ordered CdS0.8Te0.2 in I-4m2, No. 119 by r²SCAN -> effective mass of electrons 0.13 mₑ
Ag2PdO2 in Immm, at 4 GPa by PBE -> largest Pd–ligand distance in the first coordination shell 2.053 Å, relative volume change -4.445 %
GaLiSTe in Aem2, No. 39 by PET-OMat-S (machine-learned potential) -> polycrystalline shear modulus in the Voigt-Reuss-Hill approximation 17.10 GPa, polycrystalline Young's modulus (Hill) 42.95 GPa
Hg4SSeTe2 in Pm by PET-OMat-S+D3(BJ) (machine-learned potential) -> volume per atom 31 Å³ per atom
ordered Hf0.75Zr0.25Se2 in C2/m, No. 12 by r2SCAN+D3(BJ) -> directionally averaged hole effective mass (harmonic mean) 0.539 mₑ
Al2NiRh in P4/mmm, No. 123, at 3 gigapascals by PBEsol -> D(E) averaged from about 0.2 eV below to about 0.2 eV above EF 0.418 states/eV per atom, mean magnitude of the group velocity on the Fermi surface 4.777 10⁵ m/s
Co5ScSm4Ge5 in R3m, No. 160 by PBE -> length of lattice vector a 4.079 Å, length of lattice vector c 62.97 Å
monoclinic AlGaO3 by r2SCAN+D3(BJ)-ATM -> minimum optical phonon frequency ω_min at the Γ point (imaginary modes negative) 131.9 cm-1
ordered Hf0.5Zr0.5AuAl in P-62m, No. 189 by WC -> D(E) averaged from about 0.4 eV below to about 0.4 eV above EF 0.456 states/eV per atom
Fe7Pt in Im-3m by LDA -> largest local magnetic moment (spin contribution) 2.335 μB
Mo in Im-3m by LDA -> D(E) averaged from about 0.2 eV below to about 0.2 eV above EF 0.630 states/eV per atom, mean magnitude of the group velocity on the Fermi surface 8.034 10⁵ m/s
Bi3SbTe6, isolated sheet, isotropic in-plane strain of -2.4% by PBEsol -> strain energy 9.190 meV atom⁻¹, avg. in-plane σ2D (tension > 0) -1.907 N/m
Mn2Pt in Immm, No. 71 by PBEsol (remark: not the ground state) -> magnetic moment per atom 2.6 Bohr magnetons per atom
TaZr2HfN4 in P3m1, No. 156 by PBE -> ΔEf -1.5 eV per atom
GeS2, isolated sheet by PBE -> minimum optical phonon frequency ω_min at the Γ point (imaginary modes negative) 123.7 cm-1
Ni9PdFeMn in Amm2, No. 38 by PBEsol -> ΔEf 0.0 eV per atom
ordered In0.125Al0.875N in P3m1, No. 156, biaxially strained by -2% in the (10-10) plane by PBEsol -> directionally averaged hole effective mass (harmonic mean) 0.811 mₑ, avg. in-plane stress (+ = tension) -7.726 GPa
ordered TiSi0.5Ge0.5O4 in Imm2, No. 44 by r²SCAN -> volume per atom 10 Å³ per atom
PbS, sheet by HSE06@PBE -> theoretical minimum direct band gap 2.317 eV
Sn2BaP2 in I4/mmm, No. 139, fixed BaZn2P2 cell by RPBE -> D(E) averaged from about 0.2 eV below to about 0.2 eV above EF 0.345 states/eV per atom
Sc3Y2BN6 in P3m1, No. 156 by PBEsol -> volume per atom 11 Å³ per atom
ordered Ga1.5Al0.5O3 in Cm, No. 8, at 2 gigapascals by GFN1-xTB (tight binding) -> volume per atom 11 Å³ per atom
wurtzite MgO in P63mc, No. 186 by HSEsol -> theoretical energy band gap 4.9 eV [experiment: MgO (Fm-3m): band gap = 7.8 eV]
B2NAs in P-6m2, No. 187 by rVV10 -> length of lattice vector a 3.060 Å, length of lattice vector c 6.876 Å, crystal density 3.292 g/cm3, mean distance to the closest neighbouring atom 1.767 Å